DFT results

Formula; Space group; Functional; Average volume per atom [Å³ per atom]; expt.
Y6SbS4; Cmcm; r²SCAN+rVV10; 23.1; -
cesium thiocyanate; Pnma, no. 62; r²SCAN+rVV10; 25.4; volume = 26.31 Å³/atom (diffraction)
SrY₁₅Si₁₆; Cmm2, no. 35; r²SCAN; 22.0; -
Ba₃Al₃N₅; P1̄, no. 2; r²SCAN; 16.2; -
Ba₄CdSn₁₁O₁₆; Pm, no. 6; r²SCANh; 19.5; -
MnGa₄O₈; C2/m, no. 12; r²SCAN; 10.8; -
ScHf₃Si₄; Pm, no. 6; r²SCAN; 17.1; -
LaSnO; P-3m1; HSE; 23.7; -